Computed values

Within PBEsol, Au₂Hf (#139) is found to have a density of states within about 0.2 eV of the Fermi energy of 0.482 states/eV per atom and an avg. Fermi velocity vF of 3.018 10⁵ m/s. Within PET-MAD-S 1.6 (machine-learned potential), InBiTe2 (R-3m) is found to have a V/N of 34 Å³ per atom. As3AlN3P (P3m1) was studied in SOGGA, where its E_f equals 0.2 eV atom⁻¹. Within PBE0, CsLi₂RbS₂ (#99) is found to have a V/N of 25 Å³ per atom. CdPbSe₃Sn (#156) was studied in CAM-B3LYP, where its V/N equals 27 Å³ per atom. CoCsS₂ (#71) (under uniaxial strain of -2.4% in the [001] direction) was studied in PBEsol (remark: without LO-TO splitting), where its highest-frequency Γ mode without LO–TO splitting equals 420 cm⁻¹. Al₂As₂InP (#44) (P = 1 GPa) was studied in HSE06, where its calculated electronic band gap equals 2.2 eV. Within r2SCAN, B₂Ba₂CdO₆ (#12) (uniaxial strain ∥ [010]: +3%, transverse dimensions constant) is found to have a total (electronic + ionic) dielectric constant of 14. CuS₃ScSn (#11) was studied in PBEsol (remark: without LO-TO splitting), where its highest-frequency Γ mode without LO–TO splitting equals 305 cm⁻¹. Within MACE-MPA-0 (machine-learned potential), CdClIO₂PbSr (#8) is found to have a softest optical mode frequency at q = 0 (negative if unstable) of 51.39 cm⁻¹. Within PET-MAD-S 1.6 (machine-learned potential), CGaTi₂ (#166) is found to have a bulk modulus B of 139 GPa. In experiments on unstrained BaO (Fm-3m), the thermal conductivity is 3 W/(m K) (ceramic, 298 K) and the thermal conductivity is 3 W/(m K) (300 K, experimental value quoted from Landolt-Börnstein). NiAs-type BaO (P63/mmc) (-2% biaxial strain in the (10-10) plane) was studied in PET-OMAD-S+D3(BJ) (machine-learned potential), where its softest optical mode frequency at q = 0 (negative if unstable) equals 91.86 cm⁻¹, its direction-averaged lattice contribution to the thermal conductivity at 300 K equals 5.935 W/mK, its κ_lat ⊥ c at 300 K equals 5.332 W/mK, its lattice thermal conductivity κL along c at 300 K equals 7.141 W/mK and its direction-averaged lattice contribution to the thermal conductivity at 300 K with every element isotopically pure equals 5.953 W/mK.